Calculated properties

Formula & Space group & System & Method & Remark & Result & experiment \\
\hline
Zr$_{2}$CoIr$_{3}$In$_{2}$ & C222 & +1% equibiaxial strain in (010) & PBEsol & - & average volume per atom 16.5 Å³/atom & - \\
TaW2Mo5 & I4/mmm & - & PBEsol & - & density of states N(E) averaged over approximately E$_{F}$ ± 0.2 eV 0.490 states/eV per atom & - \\
Be$_{2}$Sn$_{2}$PAs$_{3}$ & C2 & -1.5% equibiaxial strain in (001) & DSH & - & calculated min. direct gap 1.441 eV & - \\
NaInSe$_{2}$ & R$\bar{3}$m & - & PBEsol & - & heat of formation -0.80 eV atom⁻¹ & - \\
SrRhGe$_{2}$Si & I4mm & - & r2SCAN & - & density of states N(E) averaged over approximately E$_{F}$ ± 0.2 eV 0.344 states/eV per atom; direction-averaged Drude plasma frequency 4.495 eV; intraband plasma energy for polarisation parallel to the basal plane 4.208 eV; Drude ħω_p (c-axis component) 5.020 eV; orientationally averaged ρλ figure of merit 17.14 10⁻¹⁶ Ω m²; ρ$_{0λ}$ within the basal plane 20.13 10⁻¹⁶ Ω m² & - \\
Be$_{4}$ZnCdSe$_{6}$ & P1 & - & MACE-MPA-0 (machine-learned potential) & - & heat of formation -0.72 eV atom⁻¹ & - \\
PtIr & Pmmn & - & vdW-DF-cx & - & average volume per atom 14.7 Å³/atom & - \\
scrutinyite (plumbic oxide) & - & +1% [100] uniaxial strain & HSE06 & - & calculated band gap 0.35 eV & unstrained PbO2 (β, P42/mnm): optical gap 1.7 eV \\
GeSn9 & R3m & -1.5% biaxial strain in the (0001) plane & HISS & - & calculated band gap 0.00 eV & - \\
α-Ga$_{4}$GeO$_{8}$ & C2/m & - & SevenNet-l3i5 (machine-learned potential) & - & average volume per atom 11.3 Å³/atom & volume 10.84 Å³/atom (diffraction) \\
YNbO4 & Cmmm & - & HSE06 & - & calculated min. direct gap 4.059 eV & YNbO4 (C2/c): optical gap 4.4 eV (luminescence excitation spectrum) \\
Sc4AuAg3 & P4/mmm & - & PET-OMat-S (machine-learned potential) & - & VRH shear modulus G 23.45 GPa; Young's modulus E in the Hill approximation 64.21 GPa; C$_{11}$ 94.69 GPa; C$_{12}$ 75.60 GPa; C$_{13}$ 75.05 GPa; C$_{33}$ 93.95 GPa & - \\
PbGe$_{2}$Si$_{5}$ & R3m & - & SevenNet-l3i5 (machine-learned potential) & - & C$_{44}$ 25.35 GPa; ν$_{H}$ 0.304; v$_{L}$ (polycrystal) 4.853 km/s; transverse sound velocity v$_{t}$ of the polycrystalline aggregate 2.573 km/s; elastic Debye temperature θ$_{D}$ 297.3 K & - \\
L12 TiIr$_{3}$ & - & - & PBEsol & - & density of states N(E) averaged over approximately E$_{F}$ ± 0.4 eV 0.716 states/eV per atom & - \\
Cs$_{2}$SeF$_{2}$BrCl$_{3}$ & Fmm2 & - & PBEsol & - & frequency of the highest optical mode at Γ in the computed cell 447.9 cm⁻¹ & - \\
SrMgSi & P4$_{2}$/mmc & - & rSCAN & doubtful: it includes the strain energy of another functional's geometry & heat of formation -0.14 eV atom⁻¹ & - \\
ScInAl2N4 & Cm & - & HSE12s & - & bulk modulus 233 GPa & - \\
Sc$_{2}$CoPd & P4/mmm & - & MACE-MPA-0 (machine-learned potential) & - & heat of formation -0.65 eV atom⁻¹ & - \\
BeHgS2Se2Zn2 & P2, monoclinic & - & DD-RSH-CAM & - & calculated band gap 2.49 eV & - \\
MgCN$_{2}$ (magnesium carbodiimide) & P6$_{3}$/mmc & - & HSE06 & - & calculated band gap 4.97 eV & - \\
Sc$_{2}$Ru$_{3}$Pt & R$\bar{3}$m & - & r2SCAN & - & heat of formation -0.58 eV atom⁻¹ & - \\
LiFe2Si & Fm-3m & - & PBEsol & - & C$_{12}$ 158.6 GPa; C$_{44}$ 129.3 GPa; maximum atom-resolved spin moment 1.208 μ_B; ν$_{H}$ 0.330 & - \\
CdZnSSe & P6$_{3}$mc & - & WC & - & calculated min. direct gap 0.994 eV & Cd0.5Zn0.5S0.5Se0.5 (wurtzite, P63mc): band gap 2.43 eV (film, 300 K, optical transmission) \\
Nb$_{2}$MoAlC$_{2}$ & P6$_{3}$mc & - & N12 & - & average volume per atom 12.7 Å³/atom & - \\